r²SCAN gives CaPd<sub>2</sub>As<sub>2</sub> (calcium palladium arsenide) [I4/mmm] (-4.5% (001) biaxial strain) a lattice parameter a of 4.111 Å, a c of 10.78 Å, a density of 7.340 g/cm³, an average nearest-neighbour interatomic distance of 2.627 Å, a shortest Ca–neighbor distance in the first coordination shell of 3.158 Å and a longest Ca bond length in the first coordination shell of 3.390 Å. In the lab, unstrained CaPd2As2 (ThCr2Si2-type, collapsed tetragonal, I4/mmm) shows a = 4.282, c = 10.088 Å (powder XRD).
GGA-PBE predicts that TiS [P63/mmc] (+2.25% biaxial strain in the (0001) plane) has a density of states within about 0.2 eV of the Fermi energy of 0.771 states/eV per atom, an average Fermi velocity of 2.688 10⁵ m/s, an energy difference ΔE with respect to the unstrained lattice of 10.29 meV/atom and a mean in-plane stress (negative in compression) of 4.428 GPa.